Calculations on InAl2SbAs2 (I-4m2) with GGA-PBE (remark: without LO-TO splitting) yield a highest optical phonon frequency at Γ of 344 cm⁻¹. With PET-MAD-S 1.6 (machine-learned potential), we obtain for VWC (I-4m2) a C44 of 84.01 GPa, a polycrystalline Poisson's ratio ν (Hill average) of 0.317, an isotropic aggregate V_P of 5.792 km/s, a polycrystalline shear wave velocity of 2.997 km/s and a Debye temperature (elastic) of 439.7 K. Calculations on B1 KBr (at 6 GPa) with PET-OMAD-S (machine-learned potential) yield a G_VRH of 10.83 GPa, a Hill Young's modulus E_H of 30.00 GPa, a C11 of 105.2 GPa, a C12 of 12.63 GPa, a C44 of 1.41 GPa and a polycrystalline Poisson's ratio ν (Hill average) of 0.385. Experiment gives KBr (Fm-3m) at ambient pressure a C11 of 34.6 GPa (adiabatic) and a C44 of 5.05 GPa (single crystal, 293 K, ultrasonic). Experiment gives KBr (NaCl type, Fm-3m) at ambient pressure a C12 of 5.8 GPa (single crystal, 298 K, adiabatic). Experiment gives KBr (cubic, Fm-3m) at ambient pressure a Young's modulus of 26.9 GPa (single crystal). Experiment gives KBr (rock salt, Fm-3m) at ambient pressure a Poisson's ratio of 0.283 (298 K, Hill average of single-crystal constants, ultrasonic pulse). Experiment gives KBr (rocksalt, Fm-3m) at ambient pressure a shear modulus of 7.2 GPa. With PBE+D3(BJ), we obtain for ordered Ga0.5Al0.5P0.5Sb0.5 (Pmm2) an electron band mass of 0.15 m₀. With PET-OMAD-S (machine-learned potential), we obtain for OsSe2 (Pa-3) (remark: without LO-TO splitting) a highest optical phonon frequency at Γ of 266 cm⁻¹. Calculations on bcc Na with r²SCAN yield a DOS within ~0.2 eV of E_F of 0.443 states/eV per atom, a Fermi velocity averaged over the Fermi surface of 11.16 10⁵ m/s, a free-carrier plasma energy averaged over all directions of 6.101 eV and a directionally averaged resistivity–mean free path product of 14.37 10⁻¹⁶ Ω m². As measured, Na (Im-3m) has a plasma energy of 5.71 eV (bcc, optical). Calculations on TaMo2Pt (P42/mmc) with PET-MAD-S 1.6 (machine-learned potential) yield a bulk modulus B_0 of 215 GPa. Calculations on C (R-3m) (-3% biaxial strain in the (0001) plane) with LDA yield an average volume per atom of 8.3 Å³/atom. Experiment gives unstrained C (Fd-3m) a volume of 5.67 Å³/atom (293 K, diffraction).